{"compound": "AuMnZr₂", "space_group": "P4/mmm, no. 123", "method": "r2SCAN", "μ_0M_s [T]": 0.29, "spin polarization at EF [%]": 14}
{"compound": "Ir₂RhCo₃", "space_group": "P2₁/m, no. 11", "method": "r2SCAN", "μ_0M_s [T]": 1.21, "spin polarization at EF [%]": -59}
{"compound": "Ni₂Fe", "space_group": "C2/m, no. 12", "method": "r2SCAN", "μ_0M_s [T]": 1.57, "spin polarization at EF [%]": -56, "experiment": "Ni2Fe (alloy, Fm-3m): saturation moment per atom 1.444 μB (2 K, SQUID)"}
{"compound": "Pt₄PdCo₃", "space_group": "Cmmm, no. 65", "method": "r2SCAN", "μ_0M_s [T]": 0.85, "spin polarization at EF [%]": -46}
{"compound": "IrCuRbCl₆", "space_group": "C2, no. 5", "method": "r2SCAN+rVV10", "μ_0M_s [T]": 0.048}
{"compound": "In₅Pd₁₂Ce₆", "space_group": "P6₃/mcm, no. 193", "method": "r2SCAN", "μ_0M_s [T]": 0.046, "spin polarization at EF [%]": 10}
{"compound": "TiCeNa₂Cl₈", "space_group": "P2/m, no. 10", "method": "r2SCAN+U+rVV10", "μ_0M_s [T]": 0.075}
{"compound": "AgSr₆Si₂", "space_group": "Immm, no. 71", "method": "r2SCAN", "μ_0M_s [T]": 0.010, "spin polarization at EF [%]": 42}
{"compound": "RuCoS₄", "space_group": "P2₁/c, no. 14", "method": "r2SCAN", "μ_0M_s [T]": 0.13, "spin polarization at EF [%]": 100}
{"compound": "ThUO4", "space_group": "R-3m", "method": "r2SCAN+U", "μ_0M_s [T]": 0.27}
{"compound": "Co₄MnSc", "space_group": "F4̄3m, no. 216", "method": "r2SCAN", "μ_0M_s [T]": 1.48, "spin polarization at EF [%]": -77}
{"compound": "Co₅ZrB₂", "space_group": "Immm, no. 71", "method": "r2SCAN", "μ_0M_s [T]": 0.82, "spin polarization at EF [%]": -38}
{"compound": "Y2TiPt4Ga3", "space_group": "P-4m2", "method": "r2SCAN", "μ_0M_s [T]": 0.025, "spin polarization at EF [%]": 6}
{"compound": "VCuP₂S₆", "space_group": "P1, no. 1", "method": "r2SCAN+rVV10", "μ_0M_s [T]": 0.12}
{"compound": "InLa₆Ge₂", "space_group": "Immm, no. 71", "method": "r2SCAN", "μ_0M_s [T]": 0.038, "spin polarization at EF [%]": 10}
{"compound": "SnCrSe₃", "space_group": "R3̄, no. 148", "method": "r2SCAN", "μ_0M_s [T]": 0.24, "spin polarization at EF [%]": 29}
{"compound": "Ca4InN", "space_group": "Cmcm", "method": "r2SCAN+rVV10", "μ_0M_s [T]": 0.008, "spin polarization at EF [%]": 51}
{"compound": "AuMn₂I₈", "space_group": "C2/m, no. 12", "method": "r2SCAN+U+rVV10", "μ_0M_s [T]": 0.25, "spin polarization at EF [%]": 100}
{"compound": "Cr₃Se₈", "space_group": "R3̄, no. 148", "method": "r2SCAN", "μ_0M_s [T]": 0.41, "spin polarization at EF [%]": -13}
{"compound": "Sc4Co3Pd", "space_group": "P4/mmm", "method": "r2SCAN", "μ_0M_s [T]": 0.12, "spin polarization at EF [%]": 46}
{"compound": "KTi2Cl6", "space_group": "C2/m", "method": "r2SCAN+U+rVV10", "μ_0M_s [T]": 0.14}
{"compound": "PuLiN₂", "space_group": "I4₁/amd, no. 141", "method": "r2SCAN", "μ_0M_s [T]": 0.68, "spin polarization at EF [%]": 100}
{"compound": "GaPd₆Fe₂", "space_group": "Fmmm, no. 69", "method": "r2SCAN", "μ_0M_s [T]": 0.72, "spin polarization at EF [%]": -48}
{"compound": "Al₃Au₆Eu₂", "space_group": "R3̄c, no. 167", "method": "r2SCAN", "μ_0M_s [T]": 0.74, "spin polarization at EF [%]": 37}
{"compound": "GaCuFe₂", "space_group": "P4/mmm, no. 123", "method": "r2SCAN", "μ_0M_s [T]": 1.21, "spin polarization at EF [%]": -34, "experiment": "GaCuFe2 (F-43m): saturation moment per atom 0.9 μB (polycrystal, 5 K, SQUID magnetometry at 5 T)"}
{"compound": "AlSrBa", "space_group": "Cmcm, no. 63", "method": "r2SCAN", "μ_0M_s [T]": 0.047, "spin polarization at EF [%]": -10}
{"compound": "Ta₄InSe₈", "space_group": "F4̄3m, no. 216", "method": "r2SCAN", "μ_0M_s [T]": 0.024, "spin polarization at EF [%]": 30}
{"compound": "ZnPtPdFe", "space_group": "I4̄m2, no. 119", "method": "r2SCAN", "μ_0M_s [T]": 0.80, "spin polarization at EF [%]": -39}
{"compound": "MoCoP", "space_group": "P21/m", "method": "r2SCAN", "μ_0M_s [T]": 0.028, "spin polarization at EF [%]": 25}
{"compound": "Ni5AsSe2", "space_group": "I4/mmm", "method": "r2SCAN+rVV10", "μ_0M_s [T]": 0.087, "spin polarization at EF [%]": -24}
{"compound": "Sc4FeGa3", "space_group": "P4/mmm", "method": "r2SCAN", "μ_0M_s [T]": 0.079, "spin polarization at EF [%]": -14}
{"compound": "Cs2NaVF6", "space_group": "C2/m", "method": "r2SCAN+U", "μ_0M_s [T]": 0.14}